formula & symmetry & case & functional & remark & result & expt. \\
\hline
orthorhombic Cd2Hg2ZnS5 & Imm2, orthorhombic & - & Stillinger-Weber (force field) & - & shear modulus (Hill average) 29.06 GPa; Young's modulus (Hill average) 76.41 GPa; Poisson's ratio (Hill average) 0.315; longitudinal speed of sound in a polycrystal 4.256 km/s; transverse speed of sound in a polycrystal 2.213 km/s; elastic Debye temperature 256.2 K & - \\
VO2 & - & (100) film, about 9 Å thick & optB86b-vdW & - & work function 5.94 eV & - \\
cubic Ba (barium) & Fm-3m, cubic & (111) slab, 10.7 Å thick film & MS2 & - & work function 2.39 eV & Ba (phase not stated): work function = 2.52 eV (mean of literature values, surface cleanliness less certain) \\
monoclinic Pb2Cd2SSe3 & Pm, monoclinic & - & PW91 & doubtful: it includes the strain energy of another functional's geometry & energy of formation -0.52 eV per atom & - \\
rhombohedral AgCu3O2 & R-3m, rhombohedral & Hg_Ag, site fraction 1/4 & LDA & - & substitution energy 0.16 eV & - \\
quartz (silica) & P3221, trigonal & (0001) slab, 5.5 Å thick film & PBE & - & calculated smallest direct gap 3.702 eV & bulk SiO2 (P42/mnm): optical gap = 8.75 eV (single crystal, 290 K, optical absorption threshold) \\
orthorhombic In6Al2As5PSb2 & Imm2, orthorhombic & - & r2SCAN & - & density 5.108 g/cm³; mean distance to the nearest neighbour 2.553 Å; lattice constant a 8.598 Å; lattice constant b 8.633 Å; lattice constant c 12.19 Å; mean distance from P to its 4 nearest neighbours 2.579 Å & - \\
monoclinic Na3MnCAsO7 & P21/m, monoclinic & - & HSE06 & - & calculated band gap 3.50 eV & - \\
trigonal CdZnSSe & P3m1, trigonal & (11-20) slab, 4.1 Å thick film & HSE06@PBE & - & ionization potential 6.83 eV & - \\
tetragonal ThMn2Ge2 & I4/mmm, tetragonal & - & r2SCAN & doubtful: the result may owe much to the strain of another method's geometry & largest spin moment on one atom 3.128 μB & ThMn2Ge2 (phase not stated): ordered moment = 1.8 μB (for Mn, 80 K, approximate, common to the compound series, neutron diffraction) \\
Ag2CuAl & Cm & (010) surface, 5.9 Å film & LDA & - & density of states within about 0.2 eV of the Fermi level 0.281 states/eV per atom & - \\
cubic TaMnRuAl & F-43m, cubic & - & BLYP & doubtful & density of states within about 0.4 eV of the Fermi level 0.779 states/eV per atom; spin polarisation near the Fermi level -54.99 % & - \\
2H-MoS2 & P63/mmc & Fe substituting for Mo, 1 in 8 & PBE+D3(BJ) & - & lattice constant a 3.146 Å; lattice constant c 12.01 Å; mean distance from the doped site to its 6 nearest neighbours 2.323 Å; change in volume per atom -0.592 % & - \\
Heusler MnNi2Ge & - & - & PBE & - & net moment 0.99 μB per atom & - \\
monoclinic Ag6In8BiSb & Cm, monoclinic & - & PET-MAD-S 1.6 (machine-learned potential) & - & volume 23.7 Å³ per atom & - \\
cubic RbKNiF6 & F-43m, cubic & - & LDA & doubtful & hole mass (harmonic mean over directions) 7.997 m_e & - \\
orthorhombic HfZrGe2 & Pmmn, orthorhombic & (100) slab, 7.9 Å thick film & PBE & - & work function 3.84 eV & - \\
tetragonal Sr2TiSnO6 & P4/mbm, tetragonal & (100) slab, 5.7 Å thick film & r2SCAN & - & mean distance to the nearest neighbour 2.018 Å; distance between the film's outermost nuclei 4.998 Å; shortest distance between two atoms 1.775 Å & - \\
monoclinic Na2Bi2S3Te & Cm, monoclinic & (010) slab, 8.3 Å thick film & PBE & - & surface energy 0.29 J/m² & - \\
trigonal GaAlN2 & P3m1, trigonal & Va_Ga[0] (site 3 of 3), 48-atom simulation cell & PBE & - & largest spin moment on one atom 0.426 μB & - \\
ferroelectric orthorhombic zirconia & - & (100) slab, 5.3 Å thick film & PBE & doubtful: it includes the strain energy of another functional's geometry & surface energy 0.99 J/m² & ZrO2 (monoclinic, P21/c): mean surface energy = 2.9 J/m² (surface enthalpy, hydrated surface, averaged over facets, calorimetry on nanoparticles) \\
monoclinic NaMnF4 & P21/c, monoclinic & (001) slab, 11.2 Å thick film & PBEsol+U & - & net moment 0.67 μB per atom & - \\
cubic SrBaNb2O6 & Fm-3m, cubic & Va_O[0], 30-atom simulation cell & PBE & - & density of states within about 0.4 eV of the Fermi level 0.321 states/eV per atom & - \\
monoclinic InGa3As3Sb & Cm, monoclinic & (010) slab, 8.3 Å thick film & PBEsol & - & ionization potential 4.89 eV & - \\
rhombohedral Lu2Zn17 & R-3m, rhombohedral & - & LAK & doubtful: it includes the strain energy of another functional's geometry & energy of formation -0.20 eV per atom & - \\
rhombohedral PbTiSe3 & R3m, rhombohedral & Nb_Ti, 25% Nb-doped & PBEsol & - & density of states within about 0.4 eV of the Fermi level 0.487 states/eV per atom & - \\
Ge5SiN8 & Pm & neutral N vacancy (site 6 of 8), 28-atom cell, from the pure elements & MACE-MPA-0 (machine-learned potential) & - & defect formation energy 1.92 eV & - \\
triclinic MgZn2O3 & P1, triclinic & Va_Mg[0] (site 1 of 2), 24-atom supercell, referenced to the pure elements & PBE+D3(BJ) & doubtful: it includes the strain energy of another functional's geometry & defect formation energy 8.59 eV & - \\
Ag3AsS3 & R3c & neutral Ag vacancy, 28-atom cell, from the pure elements & r2SCAN+D3(BJ) & doubtful: it includes the strain energy of another functional's geometry & defect formation energy 0.46 eV & - \\
monoclinic Zr3Ti2VC6 & C2/m, monoclinic & - & PET-OMAD-S (machine-learned potential) & - & volume 11.1 Å³ per atom & - \\
monoclinic FeMoGe2 & P21, monoclinic & - & PBE & - & lattice constant a 4.891 Å; lattice constant b 4.846 Å; lattice constant c 4.906 Å; density 8.485 g/cm³; mean distance to the nearest neighbour 2.458 Å; β of the conventional cell 90.33 ° & - \\
trigonal In2CS & P3m1, trigonal & (11-20) slab, 5.7 Å thick film & PBEsol & - & surface energy 0.93 J/m² & - \\